Computed values

- Zn2BeSeTe2(11-20) surface in #156, 4.1-Å-thick slab: HSE06 calculated minimum direct band gap 3.599 eV
- BeP2(001) surface in #92, 4.2-Å-thick slab: HSE06 calculated minimum direct band gap 2.541 eV
- Ga2SSeTe(010) surface in #8, 3.9-Å-thick slab: HSE06 calculated minimum direct band gap 3.012 eV
- In3YLa2Te6 in #12: HSE06 calculated minimum direct band gap 1.350 eV
- PtSnZrS6 in #8, two-dimensional crystal, 2 monolayers: HSE03 calculated minimum direct band gap 2.132 eV, hole effective mass (harmonic mean over directions) 0.476 m0
- BiMgBaH in #129: HSEsol calculated minimum direct band gap 1.526 eV
- BiCaO2Cl in #11: PBEsol calculated minimum direct band gap 3.801 eV
- CdLiCsTe2(100) surface in #119, 9.2-Å-thick slab: N12-SX calculated minimum direct band gap 2.629 eV
- Sn2Pb3S4Se(100) surface in #107, 4.2-Å-thick slab: HISS+SOC calculated minimum direct band gap 2.157 eV
- SnS2(110) surface in #122, 8.1-Å-thick slab: HSE06 calculated minimum direct band gap 2.791 eV; vs observed: bulk SnS2 (CdI2 type (C6), P-3m1): smallest direct gap = 2.88 eV (direct transition, optical absorption)
- MgCaSb(100) surface in #139, 8.8-Å-thick slab: HSE06 (remark: doubtful: the gap is so narrow that the bands may be crossed or inverted) calculated minimum direct band gap 0.521 eV
- BiF2Cl in Cmcm, (001) surface, 7.2 Å film: vdW-DF3-opt1 calculated minimum direct band gap 3.391 eV
- HfBa2O4 in #139: PBE0@PBE calculated minimum direct band gap 5.947 eV
- IrKS2(11-20) surface in #164, 7.3-Å-thick slab: HSE12+SOC calculated minimum direct band gap 1.832 eV
- Au2Sr2PAs(11-20) surface in #187, 6.6-Å-thick slab: HSE06 calculated minimum direct band gap 0.436 eV
- RhSbS3 in P21/m: HISS calculated minimum direct band gap 1.422 eV
- SnGe2(100) surface in #119, slab thickness 6.3 Å, H-passivated: HSE12+SOC calculated minimum direct band gap 1.607 eV
- ZnCsAs(11-20) surface in #187, 10.6-Å-thick slab: r²SCAN calculated minimum direct band gap 1.441 eV
- RhSr2, slab model of the (111) surface, ~8 Å thick, outermost Sr replaced by Na: HSE06 calculated minimum direct band gap 0.650 eV
- BiAgSF2 in #63: HISS+SOC calculated minimum direct band gap 3.853 eV, hole effective mass (harmonic mean over directions) 1.516 m0
- LiKO in #64: LDA calculated minimum direct band gap 2.413 eV
- Rb2SrSn2Se4 in C2/m, (010) surface, 4.2 Å film: HISS calculated minimum direct band gap 1.879 eV
- InGaSSe in P2/m: PBEsol calculated minimum direct band gap 1.451 eV
- Ga4InP4As(010) surface in #8, 5.9-Å-thick slab: HISS+SOC calculated minimum direct band gap 1.657 eV
- PtCs2F6(11-20) surface in #164, 6.2-Å-thick slab: PBEsol calculated minimum direct band gap 2.592 eV
- CaNaClBr2(100) surface in #63, 8.2-Å-thick slab: SCAN+rVV10 calculated minimum direct band gap 4.174 eV
- RbCl2 in I4/mmm, (100) surface, 4.5 Å film: HISS calculated minimum direct band gap 4.626 eV
- ZrGeO4 in #141: MS0 calculated minimum direct band gap 5.049 eV
- cubic WCaBa2O6(110) surface, 8.9-Å-thick slab: PBEsol calculated minimum direct band gap 2.517 eV; vs observed: bulk WCaBa2O6 (I4/m): band gap = 3.6 eV (powder, diffuse reflectance)
- AlYCO(11-20) surface in #166, 8.6-Å-thick slab: r2SCAN+D3(BJ)-ATM calculated minimum direct band gap 1.150 eV
- Pb5SSe3Te in #107: PBEsol calculated minimum direct band gap 0.320 eV
- In2BaTe4(101) surface in #125, 5.4-Å-thick slab: PBEsol calculated minimum direct band gap 1.540 eV